First-principles data

* RbLiPt in P4/nmm: HSE06 hybrid DFT calculated band gap E_g 1.24 eV
* BaSc2O4 in C2/c: r2SCAN meta-GGA magnetic moment 0.00 μ_B/atom
* Ba2PdO3 in Immm: DFT (PBE) volume 17.8 Å³ per atom [expt.: volume = 17.39 Å³/atom (diffraction)]
* LuAP in Pnma: DFT (PBE) calculated band gap E_g 5.63 eV
* Mn2Os in Cmcm: r2SCAN meta-GGA max. atomic moment 3.46 Bohr magnetons, J_s 0.00 T, absolute value of the spin polarization at E_F 0.0 %, energy by which FM order is favored over the best competing order -264 meV per magnetic atom
* Ag2PtCl6 in R-3: DFT (PBE) volume 28.3 Å³ per atom
* BaCuSbSe3 in Cmcm: r2SCAN+rVV10 formation enthalpy -0.98 eV per atom
* Al(CO3)(OH)·H2O in Cc: HSE06 hybrid DFT magnetic moment 0.00 μ_B/atom